Formula  Space group  Case  Theory  Remark  Result  experiment
HfZrCN  R3m  -1.6% biaxial strain in the (0001) plane  DFT (PBE)  -  mean density of states in a window of roughly ±0.2 eV centred on EF 0.237 states/eV per atom; average Fermi velocity 8.648 10⁵ m/s  -
anti-NiAs-type NbN  -  +2% [0001] uniaxial strain, lateral dimensions fixed  DFT-LDA  -  mean density of states in a window of roughly ±0.2 eV centred on EF 0.194 states/eV per atom; average Fermi velocity 4.547 10⁵ m/s; strain energy 8.342 meV atom⁻¹; axial stress under uniaxial loading (tensile positive) 13.26 GPa  -
ZrSiO4  P4/nbm  +4.5% shear strain between [100] and [001]  GW (G0W0 from PBE)  -  calculated bandgap energy 5.11 eV  unstrained ZrSiO4 (amorphous): band gap 6.0 eV
SbInSe2Te  R3m, #160  -  optB88-vdW  doubtful: the gap is so narrow that the bands may be inverted  electron effective mass m* 0.25 m_0  -
GeSi2C3  P3m1, #156  -  DFT-LDA  -  mean density of states in a window of roughly ±0.2 eV centred on EF 0.242 states/eV per atom  -
Bi2LuO4Cl  P4/mmm, #123  (001) in-plane biaxial strain of -1.5%, no out-of-plane cell relaxation  DFT (PBE)  -  strain energy 6.816 meV atom⁻¹; average in-plane stress (tensile positive) -4.153 GPa  -
Bi2SeTe2  R3m, #160  -  DFT-LDA  doubtful: it includes the strain energy of another functional's geometry  E − E(Cm) -73.16 meV atom⁻¹  -
hexagonal diamond Si  -  +2.4% [1-100] uniaxial strain, lateral dimensions fixed  DFT (PBEsol)  -  strain energy 6.390 meV atom⁻¹; axial stress under uniaxial loading (tensile positive) 4.267 GPa  -
BaB2ZrO6  R-3, #148  (0001) biaxial strain, ε = +1%  HSEsol  -  calculated bandgap energy 5.90 eV  -
GaIn5Te2Se4  -  2D slab, both in-plane lattice constants changed by -3%  PET-OMat-S (machine-learned potential)  -  strain energy 13.31 meV atom⁻¹; average in-plane stress (tensile positive) -2.019 N/m  -
ZnMg3O4  P-43m, #215  -  DFT (PBE)  -  a-axis lattice constant 4.609 angstrom; volumetric mass density 3.432 g/cm3; average nearest-neighbor distance 1.992 angstrom; minimum first-shell distance around O 1.988 angstrom; distance from oxygen to the furthest atom in its first coordination sphere 2.018 angstrom  -
MnCaSe2  I41/amd, #141  -  PW91  -  net spin moment 0.00 Bohr magnetons per atom  -
CrTaN2  P-6m2, #187  at 6 gigapascals  DFT (PBEsol)  -  V/N 9.3 Å3/atom  -
In6Te3Se2S  Cm, #8  +1.12% [010]/[001] shear strain  MACE-MPA-0+D3(BJ) (machine-learned potential)  -  strain energy 0.085 meV atom⁻¹; σ_shear 0.076 GPa  -
MgHg4S5  I-4  -  DFT (r2SCAN)  -  V/N 25.4 Å3/atom  -
VWN2  P4/mmm, #123  at 2.5 gigapascals  DFT (PBEsol)  -  mean density of states in a window of roughly ±0.2 eV centred on EF 0.701 states/eV per atom  -
Sn9C  Cm, #8  -  PET-OMAD-S (machine-learned potential)  -  bulk modulus B 48 GPa  -
InSbTe3  R3m, #160  -  DFT-LDA  -  V/N 30.4 Å3/atom  -
AlGa4P5  I-4m2, #119  -  DFT (PBE)  -  E_f -0.47 eV atom⁻¹  -
Al2GaScN4  Cm, #8  -  DFT (PBEsol)  -  directionally averaged hole effective mass (harmonic mean) 1.686 m_0  -
WPI  P-6m2, #187  at 4 gigapascals  PBE+D3(BJ)  -  a-axis lattice constant 3.282 angstrom; length of lattice vector c 12.04 angstrom; volumetric mass density 10.11 g/cm3; average nearest-neighbor distance 2.600 angstrom; minimum first-shell distance around W 2.426 angstrom; distance from tungsten to the furthest atom in its first coordination sphere 2.774 angstrom  -
VP2O7  P21  +2.4% biaxial strain in the (100) plane  SevenNet-0 (machine-learned potential)  -  V/N 13.7 Å3/atom  unstrained VP2O7 (P21): volume 12.38 Å³/atom (diffraction)
Ge5C3  Cm, #8  (001) biaxial strain, ε = +3%  DFT (PBEsol)  -  V/N 14.9 Å3/atom  -
TiSiO4  P21, #4  at the lattice parameters of GeSiO4  DFT (r2SCAN)  doubtful  electron effective mass m* 4.38 m_0  -
HS  P41212, #92  -  DFT-LDA  -  E_f -0.21 eV atom⁻¹  -
TaCrBa3O7  I4mm, #107  -  PBE+U  -  net spin moment 0.00 Bohr magnetons per atom  -
layered α-AlLiO2  -  (0001) biaxial strain, ε = +0.5%  WC  -  calculated bandgap energy 6.23 eV  -
CaBi2Pb  P4/mmm  -0.5% uniaxial strain along [100]  SevenNet-l3i5 (machine-learned potential)  -  strain energy 0.016 meV atom⁻¹; axial stress under uniaxial loading (tensile positive) -0.034 GPa  -
Mg7SSe6  Imm2, #44  -  MACE-MPA-0 (machine-learned potential)  -  lowest q = 0 optical phonon frequency ν_opt (minus sign if imaginary) 40.09 1/cm  -
NbYO4  P21/c, #14  -  DFT (r2SCAN)  -  directionally averaged hole effective mass (harmonic mean) 3.637 m_0  -
AlAuS2  P4/mmm, #123  (010) biaxial strain, ε = -0.5%  rev-vdW-DF2  -  length of lattice vector c 5.091 angstrom; volumetric mass density 6.869 g/cm3; average nearest-neighbor distance 2.545 angstrom; minimum first-shell distance around Au 2.545 angstrom; distance from gold to the furthest atom in its first coordination sphere 2.615 angstrom; ε⊥ (normal to the (010) plane) 0.519 %  -
HfTaCSi  R3m  -  SevenNet-0 (machine-learned potential)  -  E_f -0.72 eV atom⁻¹  -